CaAu2Ge2 (I4/mmm), neutral Ca-on-Au antisite, 25-atom cell, from the pure elements
functional: HSE06 hybrid DFT
remark: doubtful: it includes the strain energy of another functional's geometry
formation enthalpy: -0.08 eV

cubic Co7Si (Fm-3m), substitutional Al on the Si site, substituted fraction x = 1/4
functional: DFT (PBEsol)
energy of substitution: 0.55 eV

tetragonal MnIr4 (I4/m), (001) slab, 7.6 Å thick film
functional: PBEsol+DMFT
remark: not the ground state
max. long-lived d moment (PM state): 3.891 μB
maximum instantaneous local moment of a d shell: 3.993 μB

trigonal Mn2Rh3Ge (P-3m1)
functional: MACE-MPA-0 (machine-learned potential)
polycrystalline shear modulus in the Voigt-Reuss-Hill approximation: 65.81 GPa
modulus of elasticity (Hill average): 178.5 GPa
elastic stiffness constant C11: 314.8 GPa
elastic stiffness constant C12: 167.5 GPa
elastic stiffness constant C13: 140.4 GPa
elastic stiffness constant C33: 337.3 GPa

monoclinic Pt3Cu7 (C2/m), (010) slab, 7.5 Å thick film
functional: DFT (PBEsol)
surface energy γ: 2.02 J/m²

NiAu3As8 (R-3), Pd substituting for Au, 16.7% Pd
functional: r2SCAN meta-GGA
cell length a: 8.611 Å
lattice constant c: 10.56 Å
average of the 6 shortest interatomic distances from the doping site: 2.533 Å
lattice volume change on a per-atom basis: -1.300 %

tetragonal Hf8Si (I4/mmm), (100) slab, 9.3 Å thick film
functional: HSE06 hybrid DFT
vacuum work function: 3.61 eV

orthorhombic BaZn5 (Cmcm), substitutional La on the Ba site, substituted fraction x = 1/4
functional: HSE06 hybrid DFT
energy of substitution: -0.46 eV

cubic Cs2InCrI6 (Fm-3m), (110) slab, 16.6 Å thick film
functional: HSE06 hybrid DFT
remark: not the ground state
net magnetic moment μ: 0.30 μ_B/atom

Mg2LaAu4Zn (R-3m), (11-20) surface, 6.8 Å film
functional: HSE06 hybrid DFT
vacuum work function: 3.86 eV

Ta4GeSi (P4/mcc), (101) surface, 7.9 Å film
functional: r2SCAN+SOC
remark: doubtful: it includes the strain energy of another functional's geometry
surface energy γ: 2.54 J/m²

Ba2Sr3Ca4 (C2/m), neutral Ba interstitial, 36-atom cell
functional: DFT (PBEsol)
DOS within ~0.4 eV of EF: 1.428 states/eV per atom

reidite (zirconium silicate) (I4_1/a)
functional: DFT (PBEsol)
elastic stiffness constant C44: 94.68 GPa
Poisson's ratio (Hill): 0.304
longitudinal sound velocity vl (polycrystalline): 8.678 km/s
speed of sound (shear waves, polycrystal): 4.607 km/s
θD^el: 716.6 K
experimental value: ZrSiO4 (zircon (metamict)): transverse speed of sound = 4.086 km/s (298 K, metamict, radiation-damaged; Hill average, ultrasonic pulse); ZrSiO4 (zircon, I41/amd): Poisson's ratio = 0.25 (298 K); ZrSiO4 (zircon, metamict): longitudinal speed of sound = 8.308 km/s (single crystal, 298 K, metamict (radiation-damaged), Hill average from single-crystal elastic constants, ultrasonic pulse), Debye temperature = 607.5 K (single crystal, 298 K, from elastic constants, metamict (radiation-damaged), another sample, Hill average, ultrasonic pulse)

monoclinic Sr2VN3 (C2/c), (001) slab, 12.2 Å thick film
functional: DFT (PBEsol)
surface energy γ: 0.99 J/m²

CsMoO3 (P21/m), (001) surface, 14.2 Å film
functional: TASK
EA: 1.01 eV

triclinic MgAg2Al2 (P-1)
functional: AM05
DOS within ~0.4 eV of EF: 0.276 states/eV per atom

orthorhombic Bi3InTe6 (Cmc2_1), neutral H interstitial, 40 atoms per supercell, pure elements as reference
functional: DFT (PBEsol)
formation enthalpy: 0.43 eV

Ir2NiGe4, (001) film, about 11 Å thick (on the ordered crystal's own axes), with Pt for the outermost Ir
functional: HSE06 hybrid DFT
vacuum work function: 4.85 eV

monoclinic Ga3AlN4 (Cm), (010) slab, 7.9 Å thick film
functional: r2SCAN meta-GGA
average distance from each atom to its closest neighbor: 1.873 Å
film thickness t from the outermost nuclear positions: 6.438 Å
minimum interatomic distance: 1.786 Å

orthorhombic Li4CuNBr2 (Immm), (100) slab, 7.3 Å thick film
functional: WC
remark: doubtful: it includes the strain energy of another functional's geometry
surface energy γ: 0.87 J/m²

InSbSe3 (Pnma)
functional: DFT (PBEsol)
cell length a: 9.740 Å
lattice parameter b: 4.011 Å
lattice constant c: 13.55 Å
mass density: 5.939 g/cm³
average distance from each atom to its closest neighbor: 2.677 Å
minimum interatomic distance: 2.663 Å
experimental value: a = 9.43 Å (on the paper's own axes); InSbSe3 (α, orthorhombic): density = 6.16 g/cm³

scheelite-type zirconium germanate
functional: AM05
calculated largest gap near EF: 3.877 eV
calculated electronic gap between occupied and empty levels: 3.877 eV

InGa6P3As4 (Cm), Sn substituting for Ga (site 1 of 6), 1 in 18
functional: BEEF-vdW
remark: doubtful
calculated largest gap near EF: 0.366 eV

RbGdO2 (R-3m), (11-20) surface, 7.0 Å film
functional: DFT (PBEsol)
ionization potential (IP): 3.09 eV

monoclinic LuAg4 (C2/m), neutral Lu-on-Ag antisite, 30-site supercell
functional: HISS
DOS within ~0.4 eV of EF: 0.243 states/eV per atom

Fe4Pt3Pd2 (C2/m), (001) surface, 7.7 Å film
functional: vdW-DF-C09
remark: doubtful: it includes the strain energy of another functional's geometry
surface energy γ: 2.73 J/m²

L12 VCo3, substitutional Mo on the vanadium site, substituted fraction x = 1/8
functional: DFT (PBEsol)
DOS within ~0.4 eV of EF: 0.977 states/eV per atom

orthorhombic Zr3TaSi2 (Fmm2), (110) slab, 9.0 Å thick film
functional: PET-MAD-S 1.6 (machine-learned potential)
surface energy γ: 2.24 J/m²

Sc5Sb4S (I4/mmm), (110) surface, 11.4 Å film
functional: r2SCAN+D3(BJ)-ATM+SOC
DOS within ~0.2 eV of EF: 0.259 states/eV per atom

tetragonal BaAl2Te4 (P4/nbm)
functional: HSE06 hybrid DFT
mean atomic volume: 35.7 A^3/atom
experimental value: volume = 34.77 Å³/atom (diffraction)

triclinic Mg4Zn4Te3Se5 (P1)
functional: DFT-LDA
calculated band gap Eg: 1.34 eV

tetragonal Y2HfN3 (I4/mmm), neutral vacant Hf site, 30-site supercell
functional: r2SCAN+SOC
DOS within ~0.4 eV of EF: 0.103 states/eV per atom